Formula & Space group & System & Theory & Calculated minimum direct band gap [eV] & experiment \\
\hline
Cl1 K1 O3 & R3m & on the lattice of KO3Br & GW (G0W0 from PBE) & 8.738 & unstrained Cl1 K1 O3 (P21/m): band gap = 8.0 eV (reflection and photoemission yield spectra) \\